Computed values

Experiment gives unstrained TiSi2 (Fddd) a volume of 14.14 Å³/atom (diffraction). C54-titanium disilicide (-2% isotropic strain within the (001) plane) was studied in PBEsol, where its volume equals 13.3 Å³/atom.